DFT results

Within r²SCAN, CaY2O [R-3m] is found to have an atomic volume of 24.7 Å3/atom. Experiment gives KZnAs (P63/mmc) a volume of 26.43 Å³/atom (diffraction). KZnAs [P63/mmc] was studied in r²SCAN, where its atomic volume equals 26.2 Å3/atom. As measured, YH2 (Fm-3m) has a volume of 12.02 Å³/atom (diffraction). Within r²SCAN, delta-yttrium dihydride [Fm-3m] is found to have an atomic volume of 11.7 Å3/atom. Within r²SCAN, Ti3ZnN [Cmcm] is found to have an atomic volume of 13.5 Å3/atom. Within r²SCAN, NbAu [Cmme] is found to have an atomic volume of 17.6 Å3/atom. Within r2SCAN+U, ScVO3 [Pnma] is found to have an atomic volume of 10.3 Å3/atom. VW [Pm-3m] was studied in r²SCAN, where its atomic volume equals 14.4 Å3/atom. Within r²SCAN, LiLaRh2As2 [P-3m1] is found to have an atomic volume of 17.7 Å3/atom. Within r2SCAN+rVV10, Rb2Te2 [P-62m] is found to have an atomic volume of 46.6 Å3/atom. Within r²SCAN, Ag2CdGeSe4 [I-4] is found to have an atomic volume of 26.5 Å3/atom. NiAlSi2 [Cmce] (no spin) was studied in r²SCAN, where its atomic volume equals 13.6 Å3/atom. tetragonal TmAgTe2 was studied in r2SCAN0, where its atomic volume equals 28.9 Å3/atom. Sr3CaO4 [Pm-3m] was studied in r²SCAN, where its atomic volume equals 16.4 Å3/atom. When BaAl2O4 (P6322) is measured, the volume is 14.82 Å³/atom (diffraction). BaAl2O4 [P6322] was studied in r2SCAN+rVV10, where its atomic volume equals 14.7 Å3/atom. CuMnGaSe3 [I-42d] was studied in r2SCAN+rVV10, where its atomic volume equals 22.4 Å3/atom. Within r²SCAN, ZnNi2O3(O2) [C2/m] is found to have an atomic volume of 10.6 Å3/atom. Zr3Co2Zn [P4/mmm] was studied in r²SCAN, where its atomic volume equals 17.2 Å3/atom. Within r²SCAN, LuCoGa5 [P4/mmm] (spin polarization neglected) is found to have an atomic volume of 16.3 Å3/atom. Within r²SCAN, chalcopyrite zinc silicon phosphide is found to have an atomic volume of 18.9 Å3/atom. Measurements on SrY2Si3O10 (P-1) find a volume of 12.83 Å³/atom (diffraction). Within r²SCAN, SrY2Si3O10 [P-1] is found to have an atomic volume of 12.9 Å3/atom. Within r²SCAN, Co4Ga3Ge [Im-3m] is found to have an atomic volume of 11.7 Å3/atom. Lu2Fe3O7 [P6_3/mmc] was studied in r²SCAN, where its atomic volume equals 12.1 Å3/atom. Sc4In2O9 [P-3c1] was studied in r²SCAN, where its atomic volume equals 12.1 Å3/atom. NaBaAlH6 [F-43m] was studied in r²SCAN, where its atomic volume equals 12.6 Å3/atom. Be2PN3 [Cmc2_1] was studied in r2SCAN+rVV10, where its atomic volume equals 7.8 Å3/atom. Cu4MnSe4 [R-3m] was studied in r²SCAN, where its atomic volume equals 19.4 Å3/atom. Within r²SCAN, Gd3Ni8Sn4 [P6_3mc] is found to have an atomic volume of 16.9 Å3/atom. Within r2SCAN+U, LiVF5 [C2/c] is found to have an atomic volume of 12.2 Å3/atom. As measured, Gd2CuO4 (I4/mmm) has a volume of 12.75 Å³/atom (diffraction). Gd2CuO4 [I4/mmm] was studied in r²SCAN, where its atomic volume equals 12.8 Å3/atom. In the lab, KSnSb (P63mc) shows a volume of 35.89 Å³/atom (diffraction). KSnSb [P63mc] was studied in r²SCAN, where its atomic volume equals 36.8 Å3/atom. Within r2SCAN+rVV10, Hf3GeO8 [I-42m] is found to have an atomic volume of 10.7 Å3/atom. As measured, CaTeO3 (P21) has a volume of 17.48 Å³/atom (diffraction). Within r²SCAN, CaTeO3 [P21] is found to have an atomic volume of 17.2 Å3/atom.